First-principles data

With HSE06+D3(BJ), we obtain for a substitutional Ga impurity at the Sn site (Ga_Sn) (site 4 of 4) in Sn4GeS4Se6 (space group P1, No. 1) (site fraction 1/8) (remark: doubtful) a computed largest energy gap near the Fermi level of 0.821 eV.

Calculations on a substitutional N impurity at the C site (N_C) (site 2 of 2) in ordered Si3.5Ge1.5C2 (space group R3, No. 146) (25% N-doped) with WC yield a computed largest energy gap near the Fermi level of 0.515 eV and a computed energy separation between the highest filled and lowest empty states of 0.000 eV.

With PBEsol+D3(BJ), we obtain for a substitutional Ca impurity at the K site (Ca_K) in KCuBi2S4 (space group P21, No. 4) (site fraction 1/4) a computed largest energy gap near the Fermi level of 0.526 eV and a computed energy separation between the highest filled and lowest empty states of 0.000 eV.

Calculations on K2MgC2O6 (space group R-3m, No. 166) with HSE06 hybrid DFT yield a computed largest energy gap near the Fermi level of 6.181 eV and a computed energy separation between the highest filled and lowest empty states of 6.181 eV.

With HSE06 hybrid DFT, we obtain for a substitutional Si impurity at the Te site (Si_Te) (site 2 of 4) in GeBi4Te7 (space group P-3m1, No. 164) (site fraction 1/21) a computed largest energy gap near the Fermi level of 0.436 eV and a computed energy separation between the highest filled and lowest empty states of 0.000 eV. Measurements on undoped GeBi4Te7 (P-3m1) find a band gap of 0.21 eV (powder, temperature dependence of resistivity in the intrinsic region).

Calculations on a substitutional N impurity at the P site (N_P) in chalcopyrite cadmium silicon phosphide (site fraction 1/16) with HSE06 hybrid DFT yield a computed largest energy gap near the Fermi level of 1.797 eV and a computed energy separation between the highest filled and lowest empty states of 1.797 eV. Experiment gives undoped CdSiP2 (chalcopyrite, I-42d) a band gap of 2.2 eV (0 K).

With r2SCAN0, we obtain for Mg2ZrTiN4 (space group P2/m, No. 10) a computed largest energy gap near the Fermi level of 2.511 eV and a computed energy separation between the highest filled and lowest empty states of 2.511 eV.

Calculations on a substitutional Pd impurity at the Zn site (Pd_Zn) in beta-zinc molybdate (site fraction 1/4) with HISS yield a computed largest energy gap near the Fermi level of 3.181 eV, a computed energy separation between the highest filled and lowest empty states of 3.181 eV, a total spin magnetic moment of the cell of 2 μB and a max. atomic spin moment ms of 1.475 μB. As measured, undoped ZnMoO4 (wolframite, P2/c) has a band gap of 3.22 eV.

With DFT (PBEsol), we obtain for a neutral vacant Zn site (Va_Zn) (site 8 of 8) in ordered ZnS0.125Se0.875 (space group R3m, No. 160) (48 atoms per supercell) (remark: doubtful: the moment doesn't fit the electron count, so bands are partly filled on this k-mesh) a computed largest energy gap near the Fermi level of 1.002 eV and a computed energy separation between the highest filled and lowest empty states of 0.000 eV.

Calculations on orthorhombic barium orthosilicate with HSE06 hybrid DFT yield a computed largest energy gap near the Fermi level of 6.457 eV and a computed energy separation between the highest filled and lowest empty states of 6.457 eV.

Calculations on a neutral vacant H site (Va_H) in Mg2RuH6 (space group Fm-3m, No. 225) (72 atoms per supercell) with HSE06 hybrid DFT (remark: doubtful) yield a computed largest energy gap near the Fermi level of 1.374 eV.

With HSE06 hybrid DFT, we obtain for K2FeC4O4 (space group Fddd) a computed largest energy gap near the Fermi level of 4.670 eV and a computed energy separation between the highest filled and lowest empty states of 4.670 eV.

With PBE0, we obtain for a neutral vacant O site (Va_O) (site 2 of 3) in BaGeAs2O8 (space group C2/m, No. 12) (36 atoms per supercell) a computed largest energy gap near the Fermi level of 5.313 eV and a computed energy separation between the highest filled and lowest empty states of 5.313 eV.

Calculations on a substitutional Sn impurity at the Cr site (Sn_Cr) in KCrO2 (potassium chromite) (space group C2/m, No. 12) (site fraction 1/8) with HSE06 hybrid DFT yield a computed largest energy gap near the Fermi level of 3.065 eV, a computed energy separation between the highest filled and lowest empty states of 1.011 eV and a max. atomic spin moment ms of 2.888 μB.

With HSE12s, we obtain for a substitutional Fe impurity at the Nb site (Fe_Nb) in LiNbO2 (lithium niobite) (space group P63/mmc, No. 194) (site fraction 1/8) a computed largest energy gap near the Fermi level of 0.299 eV, a computed energy separation between the highest filled and lowest empty states of 0.000 eV, a total spin magnetic moment of the cell of 3 μB and a max. atomic spin moment ms of 3.611 μB.

Calculations on a neutral vacant O site (Va_O) (site 2 of 3) in Ta2O5 (tantalum pentoxide) (space group Cmcm, No. 63) (42 atoms per supercell) with r2SCAN meta-GGA yield a computed largest energy gap near the Fermi level of 3.649 eV and a computed energy separation between the highest filled and lowest empty states of 0.000 eV. Experimentally, Ta2O5 (phase not stated) has a band gap of 4.0 eV (n-type).

With DD-RSH-CAM, we obtain for Cs substituting for Ba in NaBa3RuO6 (space group R-3c) (1 in 12) (remark: not the ground state) a computed largest energy gap near the Fermi level of 2.442 eV, a computed energy separation between the highest filled and lowest empty states of 0.766 eV, a total spin magnetic moment of the cell of 11 μB and a max. atomic spin moment ms of 1.992 μB.

With DFT-LDA, we obtain for a substitutional Ag impurity at the Mg site (Ag_Mg) in ordered Mg0.5Hg0.5Te (space group I-42d, No. 122) (10% Ag-doped) a computed largest energy gap near the Fermi level of 0.474 eV and a computed energy separation between the highest filled and lowest empty states of 0.000 eV.

With DFT (PBEsol), we obtain for a neutral Se-on-S antisite defect (Se_S) (site 2 of 4) in a sheet of ordered HfS1.6Se0.4 (30 atoms per supercell) a computed largest energy gap near the Fermi level of 0.768 eV and a computed energy separation between the highest filled and lowest empty states of 0.768 eV.

With HLE16, we obtain for a substitutional Sb impurity at the Cd site (Sb_Cd) (site 1 of 3) in Cd3In2GeO8 (space group P1, No. 1) (site fraction 1/6) a computed largest energy gap near the Fermi level of 1.360 eV and a computed energy separation between the highest filled and lowest empty states of 0.000 eV.

With HSE06 hybrid DFT, we obtain for a substitutional C impurity at the Sn site (C_Sn) (next to 1 Ge and 3 Si) in ordered Si0.5Ge0.1875Sn0.3125 (space group P1, No. 1) (site fraction 1/10) a computed largest energy gap near the Fermi level of 0.345 eV and a computed energy separation between the highest filled and lowest empty states of 0.345 eV.

With vdW-DF2, we obtain for Sr3V2O8 (space group R-3m) a computed largest energy gap near the Fermi level of 3.693 eV and a computed energy separation between the highest filled and lowest empty states of 3.693 eV. In the lab, it shows an optical gap of 3.75 eV (powder, diffuse reflectance edge).

With HSE06 hybrid DFT, we obtain for Y2Sc3In3N8 (space group C2/m, No. 12) a computed largest energy gap near the Fermi level of 2.548 eV and a computed energy separation between the highest filled and lowest empty states of 2.548 eV.

With DFT (PBEsol), we obtain for a substitutional Ti impurity at the Mo site (Ti_Mo) (site 2 of 2) in Zn3Mo2O9 (space group P21/m, No. 11) (site fraction 1/4) (remark: doubtful: the moment doesn't fit the electron count, so bands are partly filled on this k-mesh) a computed largest energy gap near the Fermi level of 2.730 eV and a computed energy separation between the highest filled and lowest empty states of 0.000 eV.